DFT results

ordered MgGe0.5Sn0.5O3 in Cc, #9
functional: HSE06
calculated band gap: 3.84 eV

Ba2PbSnO6 in Fm-3m
functional: r2SCAN0
calculated band gap: 2.02 eV

ordered GeS0.5Se0.5 in R-3m, #166
functional: PBE0@PBE
remark: doubtful: the step to a band edge, which was taken from another method's bands, may not hold here
calculated band gap: 0.00 eV
measured: GeS0.5Se0.5 (alloy, Pnma): band gap 1.38 eV (polarised absorption and photoreflectance)

magnesium lead selenide Mg2Pb3Se5 in I4/mmm, #139, uniaxial [100] strain of -0.8%
functional: HSE03
calculated band gap: 0.92 eV

MgZn3O4 in Amm2, -1% uniaxial strain along [100]
functional: PBEsol
calculated band gap: 1.19 eV
measured: Mg0.25Zn0.75O (alloy, wurtzite, P63mc): band gap 3.8 eV (film, 300 K, optical absorption)

zinc-blende BP in F-43m
functional: LDA
calculated band gap: 1.15 eV
measured: band gap 2.0 eV (300 K)

FePtNi6 intermetallic in Fm-3m, #225, under biaxial strain of -2% in the (111) plane
functional: PBE
calculated band gap: 0.00 eV

lead hafnium titanium oxide Pb3HfTi2O9 in Cmmm, #65
functional: PBE0
calculated band gap: 4.00 eV